First-principles data

hybrid DFT (HSE06) predicts that MgCdHgS₃ (C222₁) has a calculated Eg^dir of 2.115 eV. When CdV2O4 (I41/amd) is measured, the ordered moment is 1.19 μB (powder, for V). DFT (PBEsol) gives CdV₂O₄ (Cmcm) (remark: not the ground state; doubtful) a spin polarization near the Fermi level of 18.64 % and a largest local magnetic moment (spin contribution) of 0.388 Bohr magnetons.